Computed values

Calculations on KNaHg2Br6 in R-3 with r2SCAN+SOC yield an average electron effective mass of 0.55 m0. With HSE06, we obtain for As_Ge (next to 2 Ge, 3 Si and 5 W) in W₄MoGe₅Si₅ in P1, triclinic (1 in 10) a near-Fermi-level density of states (DOS, window half-width ≈ 0.4 eV) of 0.130 states/eV per atom. With r2SCAN, we obtain for the Ti₄AuGaC₂(112̄0) surface in P6̄m2, hexagonal (4.6 Å film) a WF of 3.70 eV. Calculations on Ga₂I₃ in P2₁/c, monoclinic with MACE-MPA-0 (machine-learned potential) yield a mean atomic volume of 42.1 Å3/atom. As measured, it has a volume of 37.40 Å³/atom (diffraction).